First-principles data

Compound; Symmetry; Case; Functional; Remark; Theoretical electronic band gap [eV]; expt.
Hf₂ZrSe₆; P3̄1m; freestanding sheet, 3 monolayers; HSE06@PBE; -; 1.09; -
IrAl₃; P6₃/mmc; -; DFT (LDA); -; 0.00; -
In₃GaSe₄; Cm; freestanding sheet, 2 monolayers; HSE06@PBE; -; 1.63; -
ScInAl₂N₄; Pm; -; GW (G0W0@PBE); -; 3.08; -
yellow thallium(I) iodide; -; freestanding sheet, 1-layer slab; HSE06@PBE; -; 3.41; bulk TlI (Cmcm): band gap 2.87 eV (single crystal, 2 K, polarised reflectance)
rutile-type silicon dioxide; -; -; HSE06@PBE; -; 7.24; optical gap 8.75 eV (single crystal, 290 K, optical absorption threshold)
KVSe₂(001) surface; C2/c; film thickness 5.2 Å; optB88-vdW; -; 0.43; -
manganese phosphorus trisulfide (MnPS₃); C2/m; -; hybrid DFT (HSE06); not the ground state; 1.84; band gap 3.0 eV
bismuth oxyselenide (Bi₂O₂Se); I4/mmm; (100) surface plane, film thickness 7.7 Å; PBE0; -; 2.83; -
c-silicon(001) surface; -; H-passivated thin film, t = 9.5 Å; HSE06@PBE; -; 1.96; Si (Fd-3m): band gap 1.12 eV (298 K, undoped)
InGaS2; P-3m1; sheet, 2 layers; PBE0@PBE; -; 3.06; -
GeSiN₂O(100) surface; P2₁; film thickness 14.4 Å; DFT (LDA); -; 3.02; -